AuCoAs (P-62m), under 5 GPa by PBEsol → total magnetic moment per atom 0.28 μB per atom
LiLa2RuO6 (P2_1/c) by r2SCAN (remark: not the ground state) → total magnetic moment per atom 0.30 μB per atom
CsRbFe4As4 (Cmmm), -3.6% biaxial strain in the (100) plane, other dimensions held by PBE → total magnetic moment per atom 0.33 μB per atom
Ru6Rh7Co (P3m1), +2% isotropic strain within the (0001) plane by optB88-vdW → total magnetic moment per atom 0.11 μB per atom
CuAgCr2Ti2S8 (Imm2) by r2SCAN → total magnetic moment per atom 0.43 μB per atom
1T-FeI2, +2% axial strain in the [11-20] direction by rev-vdW-DF2 → total magnetic moment per atom 0.00 μB per atom
NiFe (P-6m2) by PBEsol → total magnetic moment per atom 1.54 μB per atom [observed: NiFe (alloy, Fm-3m): saturation moment per atom 1.64 μB (magnetic induction)]
RhCo (P-6m2), +1.5% biaxial strain in the (11-20) plane, other dimensions held by PBE → total magnetic moment per atom 1.27 μB per atom
Tl2Co2Si2O7 (Ama2) by r2SCAN → total magnetic moment per atom 0.00 μB per atom
Ba2CrSbO6 (Fm-3m) by PBE+U → total magnetic moment per atom 0.00 μB per atom
ordered WReSe0.5Te3.5 (P3m1) by r2SCAN → total magnetic moment per atom 0.17 μB per atom
Co2RuO4 (Imma) by HSEsol → total magnetic moment per atom 0.39 μB per atom
Fe11CuO16 (C2) by r2SCAN → total magnetic moment per atom 0.15 μB per atom
SrMn2P2 (P-3m1) by WC → total magnetic moment per atom 0.70 μB per atom
WTi2VO8 (Cmm2) by r2SCAN → total magnetic moment per atom 0.25 μB per atom
TiTa2 (Fd-3m) by WC → total magnetic moment per atom 0.26 μB per atom
LaFeGa3 (P6_3/mmc) by PBE → total magnetic moment per atom 0.40 μB per atom
CdMnGeO4 (Imma), +1.2% isotropic strain within the (001) plane by PBEsol → total magnetic moment per atom 0.00 μB per atom
SrRuNO2 (P4/mmm) by AM05 → total magnetic moment per atom 0.00 μB per atom
wüstite (FeO), +2.4% isotropic strain within the (111) plane by LDA → total magnetic moment per atom 2.00 μB per atom
CdMn2Te3 (P3m1), +1% uniaxial strain along [0001] by PBE → total magnetic moment per atom 0.00 μB per atom
ScCuMn2S4 (P4/mmm) by SCAN → total magnetic moment per atom 1.04 μB per atom
Sc2MnFeSi2 (P-4m2) by revTPSS → total magnetic moment per atom 0.54 μB per atom
Mo4Fe2C (Fd-3m) by PBE → total magnetic moment per atom 0.42 μB per atom
TiNbO4 (I-4m2) by PBE → total magnetic moment per atom 0.11 μB per atom
MnSeO4 (Cmcm), in the ferromagnetic phase by SCAN → total magnetic moment per atom 0.83 μB per atom
ScBi2FeO6 (R3), -1% isotropic strain within the (0001) plane by PBEsol+U → total magnetic moment per atom 0.50 μB per atom
FeNiB2 (Amm2), +1% axial strain in the [010] direction by r2SCAN → total magnetic moment per atom 0.36 μB per atom
RuCoAs (P4/nmm) by PBE → total magnetic moment per atom 0.53 μB per atom
warwickite Fe2BO4 (Pnma) by r2SCAN → total magnetic moment per atom 0.04 μB per atom
Ag2CoSn (Pm), in the ferromagnetic phase by PBEsol → total magnetic moment per atom 0.35 μB per atom
CoPd5I2, 2D form by PBEsol → total magnetic moment per atom 0.48 μB per atom